Compound & Space group & Case & Theory & Remark & Calculated band gap [eV] & experimental value \\
\hline
YNb$_{0.35}$Ta$_{0.65}$O$_{4}$ & #15 & random substitutional alloy & HSE06 & - & 5.35 & - \\
β-Al$_{2}$Ca$_{3}$N$_{4}$ & - & - & r2SCAN & - & 2.96 & - \\
Ta2O4.833Se0.167 & C2/c & random alloy & HSE06 & - & 2.56 & - \\
LaBiSn$_{2}$O$_{7}$ & #227 & random substitutional alloy & HSE06 & The cell didn't keep the structure that is given, since the atoms of one kind of site moved 0.26 Å together, so its values are those of a distorted form & 4.32 & - \\
Cu1.75P0.25O & Pn-3m & random alloy & HSE06 & The cell didn't keep the structure that is given, since its atoms moved up to 1.4 Å from their sites, so its values are those of a distorted form & 0.28 & - \\
In0.492Ga0.508P & F-43m & random alloy & HSE06 & - & 1.98 & In0.492Ga0.508P (R3m): band gap 1.81 eV (film, 298 K, direct, spontaneously ordered (along [111]), PL peak energy, photoluminescence peak) \\
Al0.5Pd0.5F3 & R-3c & random alloy & HSE06 & - & 2.06 & - \\
GeO$_{4}$SrTl$_{2}$ & #31 & - & r²SCAN+rVV10 & - & 1.69 & - \\
CuSc$_{0.367}$Ga$_{0.633}$O$_{2}$ & #166 & random substitutional alloy & HSE06 & - & 2.90 & - \\
SrMo$_{0.5}$Ge$_{0.5}$O$_{3}$ & #123 & random substitutional alloy & HSE06 & - & 1.27 & - \\
Ge$_{0.881}$Si$_{0.119}$O$_{2}$ & #136 & random substitutional alloy & HSE06 & - & 4.04 & - \\
Ca$_{6}$NbO$_{8}$ & #225 & - & r2SCAN & - & 0.12 & - \\
delafossite silver ferrite & #166 & - & r²SCAN+U & - & 1.57 & optical gap 1.82 eV (3-layer polytype, powder, diffuse reflectance) \\
SnSe0.625Te0.375 & Pnma & random alloy & HSE06 & - & 1.00 & - \\
AgAlO2 & P63/mmc & - & r2SCAN & - & 1.90 & AgAlO2 (Pna21): band gap 2.95 eV (powder) \\
(Sc$_{0.65}$In$_{0.35}$)$_{2}$Ge$_{2}$O$_{7}$ & #12 & random substitutional alloy & HSE06 & The cell didn't keep the structure that is given, since the atoms of one kind of site moved 0.09 Å together, so its values are those of a distorted form & 5.09 & - \\
Bi1.917Cr0.083Te3 & R-3m & random alloy & HSE06 & - & 0.93 & - \\
NbRuSi & #46 & - & r2SCAN & - & 0.00 & band gap 0 eV (TiFeSi type, oI36, a metal, no gap) \\
Cu$_{2}$CdSnTe$_{0.4}$S$_{3.6}$ & #121 & random substitutional alloy & HSE06 & - & 1.00 & - \\
calcium copper ruthenate & #204 & - & r2SCAN & - & 0.00 & - \\
AgIn$_{0.733}$Rh$_{0.267}$O$_{2}$ & #166 & random substitutional alloy & HSE06 & - & 1.71 & - \\
InScO$_{3}$ & #206 & random substitutional alloy & HSE06 & - & 4.25 & - \\
CdSTe (Te fraction 0.9) & #186 & random substitutional alloy & HSE06 & - & 1.56 & - \\
La$_{0.75}$Y$_{0.25}$VO$_{3}$ & #14 & random substitutional alloy & HSE06 & - & 2.61 & - \\